Task: estimate the PBEsol result for Ba₂Zr₇O₁₆ (space group R-3).
Answer: unit cell dimension a 6.455 Å and lattice parameter c 27.10 Å

Q: What does r2SCAN give for K₃ClI₂ (space group P-3m1)?
A: The unit cell dimension a is 4.817 Å and the lattice parameter c is 11.86 Å.

Task: estimate the PBE result for sinoite (Si₂N₂O).
Answer: unit cell dimension a 8.998 Å, b-axis length 5.560 Å, lattice parameter c 4.909 Å, volumetric mass density 2.709 g/cm^3, nearest-neighbor distance averaged over all atoms 1.685 Å and shortest interatomic distance 1.649 Å
When Si2N2O (Cmc21) is measured, a = 8.891, b = 5.478, c = 4.83 Å (diffraction, on the paper's own axes) and the density is 2.81 g/cm³ (orthorhombic, theoretical density).

Task: estimate the PBE+D3(BJ) result for Mo3ReS5Te3 (space group Cm).
Answer: unit cell dimension a 15.85 Å, b-axis length 3.252 Å, lattice parameter c 11.25 Å, volumetric mass density 7.199 g/cm^3, nearest-neighbor distance averaged over all atoms 2.471 Å and β angle of the conventional unit cell 125.9 deg

Task: estimate the PBEsol result for Ti_Mn in MnAuSb (space group F-43m) (1 in 8) (remark: not the ground state).
Answer: unit cell dimension a 6.342 Å, average bond length at the dopant site (4 nearest neighbors) 2.756 Å and volumetric strain based on volume per atom 0.077 %

Q: What does PBE give for La₂FeCoSi₂ (space group P-4m2)?
A: The unit cell dimension a is 4.032 Å and the lattice parameter c is 7.400 Å.

Q: What does PBE give for C_N in gamma-Ge₃N₄ (6.25% C)?
A: The unit cell dimension a is 8.339 Å, the average bond length at the dopant site (4 nearest neighbors) is 2.005 Å and the volumetric strain based on volume per atom is 0.989 %.

Q: What does r2SCAN give for W₂MoGe₂Si₄ (space group Fmm2)?
A: The unit cell dimension a is 4.597 Å, the b-axis length is 7.931 Å, the lattice parameter c is 13.78 Å, the volumetric mass density is 9.537 g/cm^3, the nearest-neighbor distance averaged over all atoms is 2.599 Å and the shortest interatomic distance is 2.578 Å.

Q: What does PBE give for Ge substituting for Al (4-fold site) in θ-Al2O3 (space group C2/m) (8.33% Ge)?
A: The unit cell dimension a is 12.00 Å, the b-axis length is 2.947 Å, the lattice parameter c is 5.786 Å, the average bond length at the dopant site (4 nearest neighbors) is 1.913 Å and the volumetric strain based on volume per atom is 2.392 %.

Task: estimate the r2SCAN+rVV10 result for Ag_Pb in β-PbO (1 in 16).
Answer: unit cell dimension a 5.907 Å, b-axis length 5.554 Å, lattice parameter c 4.665 Å, average bond length at the dopant site (4 nearest neighbors) 2.195 Å and volumetric strain based on volume per atom -0.492 %

Q: What does PBEsol give for ordered In₀.₂Ga₀.₄Al₀.₄Sb (space group R3m)?
A: The unit cell dimension a is 4.396 Å, the lattice parameter c is 53.89 Å, the volumetric mass density is 5.064 g/cm^3, the nearest-neighbor distance averaged over all atoms is 2.672 Å and the shortest interatomic distance is 2.639 Å.

Q: What does LDA give for Al_Zn (site 1 of 3) in MgZn₅O₆ (space group R3) (1 in 20)?
A: The unit cell dimension a is 5.548 Å, the lattice parameter c is 15.46 Å, the average bond length at the dopant site (4 nearest neighbors) is 1.788 Å and the volumetric strain based on volume per atom is 0.055 %.

Task: estimate the PBEsol result for In_Sn in SnC (space group I-4m2) (under -1.5% of biaxial strain in the (001) plane, 1 in 16).
Answer: unit cell dimension a 3.502 Å, lattice parameter c 5.133 Å, average bond length at the dopant site (4 nearest neighbors) 2.210 Å and volumetric strain based on volume per atom 0.158 %

Task: estimate the PBEsol result for ordered Ga₀.₅Al₀.₅N (space group Pmc2₁).
Answer: unit cell dimension a 3.150 Å, b-axis length 5.444 Å, lattice parameter c 5.100 Å, volumetric mass density 4.737 g/cm^3, nearest-neighbor distance averaged over all atoms 1.906 Å and shortest interatomic distance 1.891 Å

Task: estimate the PBE result for Cd_Al (next to 2 Cu and 5 Pt) in Pt₃CuAl₄ (space group R3) (12.5% Cd).
Answer: unit cell dimension a 6.952 Å, lattice parameter c 8.529 Å, average bond length at the dopant site (7 nearest neighbors) 2.763 Å and volumetric strain based on volume per atom 2.756 %

Q: What does PBEsol give for HfSnZr₂O₆S₂ (space group Fmm2)?
A: The unit cell dimension a is 7.256 Å, the b-axis length is 7.523 Å and the lattice parameter c is 12.71 Å.